Computed values

PBEsol predicts that RbBr in F-43m (remark: without LO-TO splitting) has an ω_max(Γ) of 93 cm⁻¹. Experiment gives RbBr (Fm-3m) a highest zone-centre phonon of 88 cm⁻¹ (film, far-infrared transmission).
PBEsol gives NaCl (-1% uniaxial strain along [001]) a strain energy of 0.554 meV atom⁻¹ and an applied uniaxial stress (σ > 0 for tension) of -0.567 GPa.
PBE gives Co7Ti4Ge6 in Im-3m (remark: doubtful) a near-Fermi-level density of states (DOS, window half-width ≈ 0.4 eV) of 0.611 states/eV per atom.
r2SCAN predicts that Ir4Mn3SrO12 in Im-3 has a highest spin magnetic moment among all atomic sites of 3.930 μB.
PBE predicts that GeSi2 in P3m1 has a volume per atom of 21.5 Å^3/atom.
PBE predicts that NiPtGeSi in Pmc21 has a volume per atom of 14.6 Å^3/atom.
mBJ predicts that MgCdSn2O6 in R3 (+1.5% biaxial strain in the (10-10) plane) has a theoretical VBM–CBM gap of 3.57 eV.
LDA predicts that Ge2Ga2Se5 in P-3m1 has a volume per atom of 20.8 Å^3/atom.
MACE-MPA-0 (machine-learned potential) gives Cu2InGaO4 in P-3m1 (+2.4% biaxial strain in the (0001) plane) a lowest ω_opt(Γ) (< 0 if imaginary) of 37.01 cm⁻¹.
PBEsol gives a sheet of Sn3S4Se2 (remark: doubtful) a valence band maximum below the vacuum level of 6.12 eV.
MACE-MPA-0 (machine-learned potential) predicts that cinnabar-type CdTe (+1.5% biaxial strain in the (0001) plane) has a strain energy of 2.256 meV atom⁻¹ and a ⟨σ∥⟩ (tension positive) of 0.736 GPa.
PBEsol predicts that YLiSi in P-62m (remark: doubtful) has a near-Fermi-level density of states (DOS, window half-width ≈ 0.2 eV) of 0.106 states/eV per atom.
MACE-MPA-0 (machine-learned potential) gives BiAlSr2O6 in P4/mmm a G_VRH of 83.92 GPa, a Hill Young's modulus EH of 206.3 GPa, a c11 of 249.8 GPa, a c12 of 56.63 GPa, a c13 of 69.34 GPa and a c33 of 252.6 GPa.
mBJ predicts that ZnCa3Se4 in Pm-3m has a CBM effective mass of 0.11 m0.
PBEsol gives NaBiHf2O6 in I-42m a CBM effective mass of 0.46 m0.
PBE+D3 gives C in Fd-3m (-2% biaxial strain in the (001) plane) a volume per atom of 5.5 Å^3/atom. When unstrained C (Fd-3m) is measured, the volume is 5.67 Å³/atom (303 K, diffraction).
PBE gives AlGa3As4 in Pm (+4.5% shear strain between [001] and [100]) an average nearest-neighbor distance ⟨dNN⟩ of 2.482 angstrom, a distance from gallium to the closest atom in its first coordination shell of 2.484 angstrom and a distance from Ga to its farthest first-shell neighbor of 2.510 angstrom.
GFN1-xTB (tight binding) gives MoWS3Se in P3m1 (-1.5% uniaxial strain along [0001]) (remark: doubtful: it relaxed to a cell whose proportions differ from the given one's by over 8%) a strain energy of 1.187 meV atom⁻¹ and an applied uniaxial stress (σ > 0 for tension) of -1.497 GPa.
PBE predicts that TiHf2O6 in P-3m1 (remark: doubtful: it includes the strain energy of another functional's geometry) has an E_f of -3.18 eV per atom.
PBEsol predicts that CuPAsI in Pmm2 has a volume per atom of 20.5 Å^3/atom.
PET-OMAD-S+D3(BJ) (machine-learned potential) predicts that MgSiO3 in Pbcn (-2.4% biaxial strain in the (001) plane) has a strain energy of 9.759 meV atom⁻¹ and a ⟨σ∥⟩ (tension positive) of -6.343 GPa.
CHGNet 0.3.0 (machine-learned potential) gives La2SO6 in C2/c (+0.8% biaxial strain in the (010) plane) a volume per atom of 14.0 Å^3/atom.
LDA predicts that InGaAsBi in Pmm2 has a volume per atom of 29.0 Å^3/atom.
r2SCAN predicts that Hf3Zr4N7 in C2/m (+3% biaxial strain in the (001) plane) has a lattice constant a of 14.47 angstrom, a cell length b of 3.313 angstrom, a c-axis lattice parameter of 7.788 angstrom, a mass density of 9.640 g/cm^3, an average nearest-neighbor distance ⟨dNN⟩ of 2.273 angstrom and a distance from hafnium to the closest atom in its first coordination shell of 2.250 angstrom.
PBE0@PBE predicts that In2TeSe in R3m (at 4 GPa) has a theoretical direct band gap of 1.166 eV.
r2SCAN gives ScBiO3 in P4mm (at 5 GPa) a lowest ω_opt(Γ) (< 0 if imaginary) of -112.8 cm⁻¹, a one-third of the trace of the high-frequency dielectric tensor of 5.654, a polarization-averaged long-wavelength refractive index of 2.378 and an optical birefringence (extraordinary minus ordinary) of -0.227.
r2SCAN predicts that CsCl-type AgLi in Pm-3m has a volume per atom of 15.5 Å^3/atom. Measurements on it find a volume of 15.90 Å³/atom (diffraction).
PBE gives WSeS in P-6m2 a CBM effective mass of 0.57 m0.
MACE-MPA-0 (machine-learned potential) predicts that Zn6Te5Se in P31m (remark: without LO-TO splitting) has an ω_max(Γ) of 185 cm⁻¹.
PET-OMat-S (machine-learned potential) predicts that RuMoN2 in P-3m1 has a c44 of 189.7 GPa, a Voigt-Reuss-Hill Poisson ratio ν_VRH of 0.334, a longitudinal wave velocity of the polycrystalline aggregate of 6.992 km/s, an aggregate shear-wave velocity VS of 3.491 km/s and an elastic Debye temperature θD of 542.6 K.
HSE06@PBE predicts that a sheet of CdSeMoO6 (+3% biaxial strain in its plane) has a CBM depth below vacuum of 4.77 eV.
PBEsol gives NiCoFe4 in Pm a distance from nickel to the closest atom in its first coordination shell of 2.429 angstrom and a distance from Ni to its farthest first-shell neighbor of 2.814 angstrom.